DFT results

CsAgF6 (R-3) / RS-DDH / theoretical energy band gap: 6.14 eV
dialuminum triselenide (Pna21), ε_[100] = +0.8%, uniaxial / evGW0@r2SCAN / theoretical energy band gap: 2.05 eV; vs measured: unstrained Al2Se3 (defect wurtzite, P63mc): band gap 3.1 eV (300 K)
Ti3Ag2 (I4/mmm) / HISS / theoretical energy band gap: 0.00 eV
Na2TiF6 (P-31m) / DFT (r2SCAN) / theoretical energy band gap: 5.47 eV
Ti8C2N3 (C2/m), -0.75% (001) biaxial strain / DFT-PBEsol / theoretical energy band gap: 0.00 eV
Cd4Zn4Se7Te (P3m1), [11-20]–[0001] shear strain: +6.75% / DFT-PBEsol / theoretical energy band gap: 0.00 eV
hcp titanium, [0001]–[11-20] shear strain: +4.5% / DFT (LDA) / theoretical energy band gap: 0.00 eV; vs measured: unstrained Ti (P63/mmc): band gap 0 eV (a metal, no gap)
AsTe (Fm-3m), -1% uniaxial strain along [001] / HISS+SOC / theoretical energy band gap: 0.00 eV
LiBi4Nb3O14 (C2/c), [001]–[010] shear strain: +4.5% / DSH+SOC / theoretical energy band gap: 4.45 eV; vs measured: unstrained LiBi4Nb3O14 (C2/c): band gap 3.0 eV
WRhNiAg (P4mm) / DFT (r2SCAN) / theoretical energy band gap: 0.00 eV
PbMnWO6 (P312), uudd state / AM05 / theoretical energy band gap: 1.23 eV
Cs2ScI5 (P4/mmm), uniaxial ε_[001] = +1.5%, ε_⊥ = 0 / DSH / theoretical energy band gap: 4.68 eV
Ta2IrAl3 (P63/mmc) / mBEEF / theoretical energy band gap: 0.00 eV
fcc argon, at 2 GPa / rVV10 / theoretical energy band gap: 8.65 eV; vs measured: Ar (solid, Fm-3m) at ambient pressure: band gap 14.16 eV (4.2 K, exciton absorption series limit)
krypton (Im-3m) / optB86b-vdW / theoretical energy band gap: 7.17 eV; vs measured: Kr (solid, Fm-3m): band gap 11.61 eV
ZrFe5B2 (Immm), in the ferromagnetic phase / DFT-PBEsol / theoretical energy band gap: 0.00 eV